Calculated properties

According to PBE+U, Cd3NiCr8O16 in Cm has a largest spin moment on one atom of 2.950 μB. According to GLLB-SC, ZrGeSi$_2$O$_8$ in C2/m, No. 12 ((001) biaxial strain, ε$_∥$ = +2.4%, ε$_⊥$ = 0) has a hole mass (harmonic mean over directions) of 1.796 m_e. At the optB88-vdW level, CdLa$_2$P$_2$Te in P$\bar{6}$m2, No. 187 shows a hole mass (harmonic mean over directions) of 0.491 m_e. At the revPBE level, Pd$_3$Cu$_3$Sn$_2$ in R$\bar{3}$m, No. 166 (at 8 gigapascals) shows a density of states within about 0.2 eV of the Fermi level of 0.291 states/eV per atom. According to PET-OMAD-S (machine-learned potential), ordered CuS$_{0.5}$Se$_{0.25}$Te$_{0.25}$ in R3m, No. 160 has a volume of 19.1 Å³ per atom. According to DFT-PBE, a 2D slab of ordered Hf$_{0.5}$Zr$_{0.5}$SSe has a lattice constant a of 3.736 Å, a lattice constant b of 6.454 Å, a mean distance to the nearest neighbour of 2.604 Å, a height between the outermost atoms of 3.240 Å, a shortest distance from Zr to its first shell of neighbours of 2.580 Å and a longest distance from Zr to its first shell of neighbours of 2.707 Å. According to SevenNet-l3i5 (machine-learned potential), ordered Hf$_{0.5}$Zr$_{0.5}$O$_2$ in Pc, No. 7 ((100) biaxial strain, ε = +0.5%) has an energy relative to the unstrained cell of 0.626 meV/atom and a mean in-plane stress, positive in tension of 1.714 GPa. At the rev-vdW-DF2 level, ordered MoSe$_{0.25}$Te$_{1.75}$ in Pm, No. 6 (remark: doubtful) shows a mean electron effective mass of 0.53 electron masses. At the PBE+D3(BJ) level, Hf$_2$ZrS$_5$Se in P3m1, No. 156 ((0001) biaxial strain, ε = -1.5%) shows an energy relative to the unstrained cell of 5.487 meV/atom and a mean in-plane stress, positive in tension of -2.575 GPa. According to DFT-r2SCAN, LaPd$_2$Ga$_3$ in P6/mmm, No. 191 ((10$\bar{1}$0) biaxial strain, ε = +1.2%) has a lattice constant c of 4.357 Å, a density of 8.349 g/cm³, a mean distance to the nearest neighbour of 2.752 Å, a shortest distance from Pd to its first shell of neighbours of 2.675 Å, a longest distance from Pd to its first shell of neighbours of 2.690 Å and a strain normal to the (10-10) plane of -0.948 %. As measured, unstrained LaPd2Ga3 (P6/mmm) has a = 5.444, c = 4.276 Å (diffraction). According to DFT-r2SCAN, MgCd2SnO4 in P3m1 has a volume of 15.8 Å³ per atom. According to PET-MAD-S 1.6+D3(BJ) (machine-learned potential), KNaSe in P4/nmm, No. 129 (remark: without LO-TO splitting) has a highest zone-center phonon frequency of 203 cm⁻¹. At the SevenNet-0 (machine-learned potential) level, ThPb$_3$ in Pm$\bar{3}$m, No. 221 shows a formation energy of -0.27 eV per atom. At the HSE06@PBE level, rocksalt magnesia shows a calculated smallest direct gap of 6.237 eV. As measured, it has a band gap of 7.6 eV. According to DFT-PBEsol, ordered Ge$_{0.5}$Si$_{0.5}$O$_2$ in Cmmm, No. 65 ((001) biaxial strain, ε = -1.5%) has a volume of 8.4 Å³ per atom. According to DFT-PBEsol, Cd5ZnS2Se4 in P3m1 has a calculated band gap of 0.58 eV. According to MACE-MPA-0 (machine-learned potential), SnOS in P2$_1$3, No. 198 has a longitudinal speed of sound in a polycrystal of 4.201 km/s, a transverse speed of sound in a polycrystal of 1.342 km/s and an elastic Debye temperature of 180.7 K. According to DFT-PBE, TaAl in P$\bar{6}$m2, No. 187 has a volume of 17.2 Å³ per atom. According to DFT-PBEsol, Rh$_2$Al$_5$ in P6$_3$/mmc, No. 194 ((10$\bar{1}$0) biaxial strain, ε = +1%) has a density of states within about 0.4 eV of the Fermi level of 0.176 states/eV per atom, an energy relative to the unstrained cell of 2.548 meV/atom and a mean in-plane stress, positive in tension of 2.714 GPa. At the DFT-PBE level, ordered Sc$_{0.5}$In$_{0.5}$N in P3m1, No. 156 ((0001) biaxial strain, ε = +3.6%) shows a lattice constant a of 3.694 Å, a lattice constant c of 5.254 Å, a density of 5.023 g/cm³, a mean distance to the nearest neighbour of 2.151 Å, a shortest distance from Sc to its first shell of neighbours of 2.119 Å and a longest distance from Sc to its first shell of neighbours of 2.167 Å. At the PBE+D3(BJ) level, ordered In$_{0.5}$Ga$_{0.5}$Te in P$\bar{6}$m2, No. 187 ((0001) biaxial strain, ε = +1.6%) shows a volume of 33.1 Å³ per atom. According to revPBE, TaNb$_2$WC$_4$ in Pmm2, No. 25 (remark: doubtful: it includes the strain energy of another functional's geometry) has a formation energy of -0.21 eV per atom. At the DFT (LDA) level, β′-TaRu ((001) biaxial strain, ε = -2%) shows a calculated band gap of 0.00 eV. According to DFT-PBEsol, ordered Sn$_{0.5}$Ge$_{0.5}$ in C2/m, No. 12 ((001) biaxial strain, ε = +2.25%) has a volume of 23.2 Å³ per atom.